formula  symmetry  system  theory  result  observed
Ga3AlN2P2  Cm  (010) surface, 3.5 Å film  HSE06@PBE  calculated smallest direct gap 3.666 eV  -
cubic ZnS  -  -  PBE0@PBE  calculated band gap 4.07 eV  band gap = 3.54 eV (sphalerite, 298 K)
ScAl2InO6  R3  -  DFT-r2SCAN  lattice constant a 5.110 Å; lattice constant c 13.24 Å  -
rocksalt SnSe  -  (001) facet, 14.9-Å-thick slab  DFT (LDA)  electron affinity 4.23 eV  SnSe (orthorhombic (GeS-type, Pnma)): electron affinity = 4.03 eV ((100) face, photoemission plus optical absorption)